Compound & Space group & Case & Functional & Remark & Result & observed \\
\hline
CuSn & P2$_1$/m & - & HSE06 & without LO-TO splitting & ω$_{max}$(Γ) 190 cm^-1 & - \\
LaPdGa$_2$Si & I4mm & - & r2SCAN+SOC & - & formation energy from the elements -0.8 eV atom⁻¹ & - \\
Hg2Zn2Se3Te & Cm & +1.2% biaxial strain in the (001) plane & PET-MAD-S 1.6 (machine-learned potential) & - & E(ε) − E(0) 1.517 meV atom⁻¹; mean in-plane stress σ$_∥$ (positive = tensile) 0.757 GPa & - \\
Rb2CdF2Cl2 & I4/mmm & - & HSE06 & - & average volume per atom 24 Å^3/atom & - \\
Sc$_2$GeSb & R$\bar{3}$m & - & OFR2 & - & formation energy from the elements -0.8 eV atom⁻¹ & - \\
ScWN3 & Ama2 & - & PBEsol & - & lowest q = 0 optical phonon frequency ν$_{opt}$ (minus sign if imaginary) 86.80 cm^-1; average ε$_∞$ 8.825; mean long-wavelength refractive index 2.971 & - \\
ordered Mg$_{0.8}$Cd$_{0.2}$O & C2/m & - & PBEsol & doubtful & reciprocal of the direction-averaged inverse hole effective mass 1.954 m₀ & - \\
ordered Sc$_{0.2}$Al$_{0.8}$N & I$\bar{4}$m2 & -1.5% strain applied along the [100] axis & r2SCAN & - & length of lattice vector c 22.66 Å; ρ 3.341 g/cm^3; mean NN distance 1.913 Å; shortest bond length from Sc to its first coordination sphere 2.063 Å; first-shell Sc bond distance (max.) 2.066 Å; average transverse strain 0.362 % & - \\
NbPdGe & P$\bar{6}$m2 & - & HSE06 & - & theoretical bandgap 0.0 eV & - \\
Ti$_3$PtB$_4$ & Pmmm & lattice parameters set to V$_3$PtB$_4$ values & PBEsol & - & intrinsic resistivity at 300 K 37 μΩ-cm & - \\
Cu$_3$Te & Pm$\bar{3}$m & - & HISS+SOC & - & average volume per atom 15 Å^3/atom & - \\
ordered BaAuAgSn$_{1.5}$Ge$_{0.5}$ & C2 & - & PET-OMat-S (machine-learned potential) & - & average volume per atom 27 Å^3/atom & - \\
Ti2HgCl4 & C2/m & at 0.5 GPa & PET-OMAD-S+D3(BJ) (machine-learned potential) & - & average volume per atom 22 Å^3/atom & - \\
CaHe$_2$SnF$_6$ & Fm$\bar{3}$m & - & PET-MAD-S 1.6 (machine-learned potential) & - & polycrystalline longitudinal sound velocity 5.236 km s⁻¹; transverse wave speed c$_T$ in a polycrystalline solid 2.661 km s⁻¹; Debye temperature Θ$_D$ from the average sound velocity 358.0 K & - \\
ScTiRh & P-62m & - & r2SCAN & - & formation energy from the elements -0.7 eV atom⁻¹ & - \\
Ti$_3$NbC$_2$N$_2$ & Cmmm & - & PBEsol & - & average volume per atom 10 Å^3/atom & - \\
RbCdP & P$\bar{6}$m2 & - & PET-OMat-S (machine-learned potential) & - & elastic constant C$_{44}$ 9.70 GPa; Poisson's ratio (Voigt–Reuss–Hill average) 0.239; polycrystalline longitudinal sound velocity 3.505 km s⁻¹; transverse wave speed c$_T$ in a polycrystalline solid 2.052 km s⁻¹; Debye temperature Θ$_D$ from the average sound velocity 215.0 K & - \\
SeO2 & Ama2 & - & PBEsol & - & formation energy from the elements -0.7 eV atom⁻¹ & SeO2 (P42/mbc): formation enthalpy -225.4 kJ/mol (298 K) \\
iron disilicide & P4/mmm & -1% strain applied along the [001] axis & LAK & - & average volume per atom 12 Å^3/atom & unstrained FeSi2 (P4/mmm): volume 12.47 Å³/atom (diffraction) \\
V$_3$Fe & Pm$\bar{3}$n & - & r2SCAN & - & theoretical bandgap 0.0 eV & - \\
ordered MnHgS$_{0.5}$Te$_{1.5}$ & R3m & - & TASK & - & DOS within ~0.2 eV of E$_F$ 0.039 states/eV per atom; spin polarisation near the Fermi level 47.70 %; maximum local spin moment 4.514 μ_B & - \\
Ba$_2$MgN$_6$C$_6$O$_6$ & R$\bar{3}$ & - & LAK & - & theoretical bandgap 4.9 eV & - \\
CrCu$_5$ & Cmmm & - & r2SCAN & not the ground state; without LO-TO splitting & ω$_{max}$(Γ) 265 cm^-1 & - \\
VRhZn & P4/nmm & -1% equibiaxial strain in (001) & optB88-vdW & - & theoretical bandgap 0.0 eV & - \\
IrAgCuGa & F$\bar{4}$3m & - & optB88-vdW & - & formation energy from the elements 0.0 eV atom⁻¹ & - \\
YZrBi & P4/nmm & - & HSE06 & - & DOS within ~0.2 eV of E$_F$ 0.672 states/eV per atom; shear modulus (VRH average) 38.47 GPa; Hill-averaged Young's modulus 99.58 GPa; elastic constant C$_{11}$ 105.2 GPa; elastic constant C$_{12}$ 73.29 GPa; elastic constant C$_{13}$ 54.84 GPa & - \\
ScSi2 & I41/amd & on the lattice of YSi2 & r2SCAN & - & c-axis resistivity scaling figure of merit (ρ$_{0λ}$) 10.28 10⁻¹⁶ Ω m² & - \\
CsSrInI6 & P312 & - & optB88-vdW & doubtful: it relaxed to a cell whose proportions differ from the given one's by over 8%; without LO-TO splitting & ω$_{max}$(Γ) 142 cm^-1 & - \\
AgNi2Cu3 & P6/mmm & - & PET-OMat-S (machine-learned potential) & without LO-TO splitting & ω$_{max}$(Γ) 357 cm^-1 & - \\
In$_3$PAsSb & P3m1 & - & PET-MAD-S 1.6 (machine-learned potential) & without LO-TO splitting & ω$_{max}$(Γ) 313 cm^-1 & - \\
silicon dioxide & P2$_1$/c & - & PBEsol & - & theoretical bandgap 5.6 eV & SiO2 (amorphous, fused silica): band gap 9.0 eV (298 K) \\
TiAu$_2$Cu & P4/mmm & - & PBEsol & - & elastic constant C$_{12}$ 144.7 GPa; elastic constant C$_{13}$ 164.1 GPa; elastic constant C$_{33}$ 180.1 GPa; elastic constant C$_{44}$ 93.74 GPa; maximum local spin moment 0.504 μ_B; Poisson's ratio (Voigt–Reuss–Hill average) 0.401 & - \\